DFT results

[PBE] B4N3P in P-43m, #215: bulk modulus = 278 GPa
[PBE] Se4Ti3 in P63/m, #176, Te_{Se} (4-fold site), 1 in 16 (remark: doubtful: it includes the strain energy of another functional's geometry): substitution energy = 0.82 eV
[HSE06@PBE] BiS3Sb in Cm, #8, two-dimensional crystal, 2 layers: electron affinity = 4.84 eV
[PBE] germanium(IV) nitride (Ge3N4) in I-43d, #220, Se_{N}, 1 in 16: calculated widest gap near the Fermi level = 0.828 eV, calculated gap between filled and empty levels = 0.000 eV
[PBEsol] MgO in F-43m, (110) surface, 4.9 Å film: ionization potential = 5.25 eV [experiment: MgO (Fm-3m): ionisation energy 9.1 eV (UPS)]
[PBEsol] As2In3P in P3m1, #156: energy of formation = -0.19 eV per atom
[rev-vdW-DF2] NbTi in Cmmm, (100) surface, 8.1 Å film: work function = 3.75 eV
[r2SCAN] ordered Ga0.5Al0.5P0.375As0.625 in Pm, #6, Sn_{Ga} (site 4 of 4), 1 in 8 (remark: doubtful): calculated widest gap near the Fermi level = 0.965 eV
[PBEsol] CuZr2 in C2/m, #12: lattice constant a = 10.47 Å, lattice constant b = 3.205 Å, lattice constant c = 8.092 Å, density = 7.243 g/cm³, mean distance to the nearest neighbour = 2.638 Å, β of the conventional cell = 123.8 °
[HSE06@PBE] indium(III) phosphide (InP), (110) slab, 8.3 Å film: ionization potential = 5.62 eV [experiment: ionisation energy 5.69 eV ((110) face, photoelectric threshold)]
[r2SCAN] CdCl2-type cobalt dichloride: net moment = 1.00 μB per atom
[PBE0@PBE] (0001)-oriented beta-silicon nitride surface, 4.4 Å film: calculated smallest direct gap = 3.574 eV [experiment: bulk Si3N4 (c (cubic), Fd-3m): band gap 4.8 eV]
[PBEsol] B20 AlPt in P213, (001) surface, 4.9 Å film: work function = 4.76 eV
[r²SCAN+rVV10] tantalum diselenide (TaSe2) in P63/mmc, #194, As_{Se}, 1 in 16 (remark: doubtful: the cell isn't fully relaxed): density of states within about 0.4 eV of the Fermi level = 0.608 states/eV per atom
[HSE06@PBE] (10-10)-oriented 2H-silicon carbide surface, 5.4 Å film, hydrogen-capped: ionization potential = 5.68 eV
[PBE+D4] gamma-indium monoselenide, two-dimensional crystal, 1 layer: electron affinity = 4.39 eV [experiment: InSe (layered, R3m): electron affinity 4.45 eV (few layers)]
[HSE06@PBE] ordered Ga0.2Al0.8As0.6Sb0.4 in Cm, #8, As_{Al}^× (next to 2 As and 2 Sb), 30-atom cell: calculated widest gap near the Fermi level = 0.856 eV, calculated gap between filled and empty levels = 0.856 eV
[r2SCAN] SnGeSi4 in C2221: volume = 22.7 Å³ per atom
[PBE] CGePb2 in R3m, #160: density of states within about 0.4 eV of the Fermi level = 0.302 states/eV per atom
[PBE] VAlO3 in R-3, (0001) surface, 18.2 Å film (remark: doubtful: it includes the strain energy of another functional's geometry): surface energy = 1.64 J/m²
[PBE0] (11-20)-oriented rhombohedral lanthanum aluminum oxide surface, 8.0 Å film: electron affinity = 1.49 eV
[PBEsol] ordered In0.5Ga0.5N in Cm, #8: lattice constant a = 12.33 Å, lattice constant b = 3.347 Å, lattice constant c = 5.840 Å, density = 6.622 g/cm³, mean distance to the nearest neighbour = 1.999 Å, β of the conventional cell = 117.8 °
[PET-OMat-S+D3(BJ) (machine-learned potential)] ordered InSb0.5As0.25P0.25 in P-42m, #111: longitudinal speed of sound in a polycrystal = 3.816 km/s, transverse speed of sound in a polycrystal = 2.022 km/s, elastic Debye temperature = 214.4 K
[LDA] BrIPb in P3m1, #156, two-dimensional crystal, 2 layers (remark: doubtful): ionization potential = 6.38 eV